Computed values

GW (G0W0 from PBEsol) gives Sr2ScIn3O8 in #166 a calculated minimum direct band gap of 3.492 eV.
r2SCAN+rVV10 gives Ag4TeF2 in #139 a calculated minimum direct band gap of 2.558 eV.
CAM-B3LYP gives K2NaNF6 in #225 a calculated minimum direct band gap of 7.352 eV.
r2SCAN+rVV10 predicts that TiSOCl6 in #2 (under 1 GPa pressure) has a calculated minimum direct band gap of 2.671 eV.
DFT-PBEsol gives Sn3P4 in P-43m (+0.8% biaxial strain in the (111) plane) a calculated minimum direct band gap of 0.729 eV.
DD-RSH-CAM gives Ti2P2O9 in #14 (+1.6% axial strain in the [010] direction) a calculated minimum direct band gap of 7.362 eV.
DFT-HSE06 gives silicon dioxide in #182 a calculated minimum direct band gap of 7.354 eV. Measurements on SiO2 (P42/mnm) find an optical gap of 8.75 eV (single crystal, 290 K, optical absorption threshold).
MS2 predicts that Cs2KSnOF5 in #107 has a calculated minimum direct band gap of 3.504 eV.
HSE06+D3 gives AsOF in #9 (under 4 GPa pressure) a calculated minimum direct band gap of 5.415 eV.
DFT-PBEsol gives Y2ScInN4 in #65 a calculated minimum direct band gap of 0.751 eV.
evGW0@r2SCAN gives Ba2PbO2S2 in P21/m a calculated minimum direct band gap of 2.576 eV.
DFT-HSE06 predicts that BaSbH in #1 ((010) biaxial strain, ε = +1.5%) has a calculated minimum direct band gap of 1.022 eV.
DFT-HSE06 gives Bi2LaAlO6 in #123 (remark: doubtful) a calculated minimum direct band gap of 0.470 eV.
GLLB-SC gives scandium thiophosphate in #2 ((001) biaxial strain, ε = -2.25%) a calculated minimum direct band gap of 3.289 eV.
r2SCAN+rVV10 gives C4H11NO2S in Pmn21 a calculated minimum direct band gap of 6.979 eV.
M06-2X gives C5H10N2O6 in #4 (under 8 GPa pressure) a calculated minimum direct band gap of 9.574 eV.